## CPH6F, nanosheet
TPSS results
electron effective mass: 0.92 electron masses

## alpha-molybdic oxide (Pnma, no. 62)
PBE results
calculated band gap: 1.58 eV
measured: band gap 2.8 eV (powder, diffuse reflectance)

## NbTaCSi (R3m), on the lattice of HfTaCSi
PBE results
mean distance to the nearest neighbour: 2.354 Å
mean distance from the Nb site to its 3 nearest neighbours: 2.208 Å

## cubic La2NiSnO6 (Fm-3m, no. 225), at p = 10 GPa
PBEsol+U results
largest spin moment on one atom: 1.742 μB

## rhombohedral SnSi6Ge7 (R3, no. 146), (0001) in-plane biaxial strain of -0.8%
PBEsol results
lattice constant a: 10.44 Å
lattice constant c: 9.783 Å
density: 4.290 g/cm³
mean distance to the nearest neighbour: 2.404 Å
shortest distance from Ge to its first shell of neighbours: 2.383 Å
longest distance from Ge to its first shell of neighbours: 2.609 Å

## NaCdNi2F7 (Imma)
PBE+U results
largest spin moment on one atom: 1.840 μB

## orthorhombic MgZn2O3 (Imm2, no. 44), at p = 20 GPa
mBJ results
hole mass (harmonic mean over directions): 1.226 m_e

## tetragonal HfZrGe2O8 (I-4, no. 82), at p = 2.5 GPa
PET-OMat-S (machine-learned potential) results
volume: 10.5 Å³ per atom

## cubic PtNi2Sn (Fm-3m, no. 225)
PBEsol results
density of states within about 0.2 eV of the Fermi level: 0.583 states/eV per atom
mean Fermi velocity: 5.739 10⁵ m/s

## SnPtSSe3, nanosheet
r²SCAN results
remark: doubtful
ionization energy: 5.74 eV

## tetragonal Mn6AuZnN2 (P4/mmm, no. 123)
LDA results
volume: 10.5 Å³ per atom

## wurtzite InSb (P63mc)
PBEsol results
volume: 34.6 Å³ per atom
measured: InSb (F-43m): volume 33.85 Å³/atom (diffraction)

## orthorhombic SiVP3 (Pnma, no. 62)
PBE results
lattice constant a: 6.000 Å
lattice constant b: 9.624 Å
lattice constant c: 6.042 Å

## hexagonal IrCu (P-6m2, no. 187), ε_[1-100] = -2.25%, uniaxial
PBEsol results
density of states within about 0.2 eV of the Fermi level: 1.154 states/eV per atom
mean Fermi velocity: 3.113 10⁵ m/s
energy relative to the unstrained cell: 7.168 meV/atom
uniaxial stress, positive in tension: -8.134 GPa

## rhombohedral ScGaO3 (R32, no. 155), at the lattice parameters of ScAlO3
PBEsol results
remark: doubtful
hole mass (harmonic mean over directions): 2.397 m_e

## Pb4S3Se (Cmmm), -1.5% biaxial strain in the (001) plane
TASK results
calculated smallest direct gap: 1.326 eV